Calculated properties

CoAg(10-10) surface [R-3m, no. 166], 3.9 Å thick film; PBEsol; net moment: 0.94 μB per atom
K2NiF4-type Sr2CrO4(001) surface, 12.5 Å thick film; PBE; net moment: 0.29 μB per atom
TiVO4 [Pmn21], (100) surface, 5.6 Å film; PBEsol; net moment: 0.17 μB per atom
MnTiO3-II; PBE (remark: not the ground state); net moment: 1.00 μB per atom
CoPtPd4Ni2 [R3m, no. 160]; PBEsol; net moment: 0.55 μB per atom
Fe2Co3(001) surface [I4/mmm, no. 139], 7.1 Å thick film; PBE; net moment: 2.09 μB per atom
MoGeO4 [Cmmm, no. 65]; r2SCAN (remark: not the ground state); net moment: 0.19 μB per atom
CrF2 [P2_1/c, no. 14]; PBEsol+U; net moment: 1.33 μB per atom
FeB, (010)-oriented film, about 7 Å thick, with manganese in place of the outermost iron; WC; net moment: 0.84 μB per atom
Co, (111)-oriented film, about 8 Å thick, with nickel in place of the outermost cobalt; LDA; net moment: 1.17 μB per atom
Fe2Ni(110) surface [Cmme, no. 67], 4.6 Å thick film; LDA; net moment: 1.91 μB per atom
MnNiAl2 [P4/mmm], (110) surface, 4.0 Å film; r2SCAN; net moment: 1.02 μB per atom
Fe, (110)-oriented film, ~10 Å thick; PBE; net moment: 2.37 μB per atom
NbMnGe4, (100)-oriented film, film thickness ca. 8 Å, Miller indices {001} in the underlying tetragonal lattice, Si substitution at the outermost Ge positions; r2SCAN; net moment: 0.40 μB per atom
rock-salt MnO [Fm-3m]; WC (remark: not the ground state); net moment: 2.26 μB per atom
ZrVS4, 2D sheet; r2SCAN; net moment: 0.17 μB per atom
Pd2Co3 [C2/m, no. 12]; PBEsol (remark: doubtful); net moment: 1.18 μB per atom
Zr2SnMoTe8 [P2/m, no. 10]; LDA (remark: not the ground state); net moment: 0.00 μB per atom
Mn3Sn(0001) surface [P6_3/mmc, no. 194], 4.2 Å thick film; PBE; net moment: 2.07 μB per atom
ZrWC2, (11-20)-oriented film, slab thickness of about 9 Å, indexed in the ordered cell, W atoms nearest the surface replaced with V; PBEsol; net moment: 0.07 μB per atom
CrZn2Te3 [Imm2], (010) surface, 19.8 Å film; revPBE; net moment: 0.67 μB per atom
VO2(R), (100) face, 11.3 Å thick film; PBE; net moment: 0.33 μB per atom
Ni2FePt [P4/mmm]; PBEsol; net moment: 1.18 μB per atom
La4Mn7CoGe4 [R3m, no. 160]; r2SCAN; net moment: 0.78 μB per atom
Heusler FeCo2Ge [Fm-3m, no. 225]; PBE; net moment: 1.42 μB per atom [experiment: saturation moment per atom = 1.435 μB (full-Heusler)]
VNiSi [F-43m, no. 216]; WC; net moment: 0.32 μB per atom
NiFe [P-6m2], (11-20) surface, 8.6 Å film; PBEsol; net moment: 1.70 μB per atom
MnAlGe, (100)-oriented film, about 8 Å thick, with iron in place of the outermost manganese; PBEsol; net moment: 0.67 μB per atom
Fe3CoB2(110) surface [Fmm2, no. 42], 7.2 Å thick film; r2SCAN; net moment: 1.47 μB per atom
L12 MnNi3(111) surface, 4.1 Å thick film; PBE; net moment: 1.40 μB per atom
MgCuClBr3 [Cm, no. 8], 2D sheet, 1-layer-thick film; r2SCAN+rVV10; net moment: 0.17 μB per atom
Zr2Ti2CrN5(010) surface [Immm, no. 71], 6.5 Å thick film; PBEsol; net moment: 0.28 μB per atom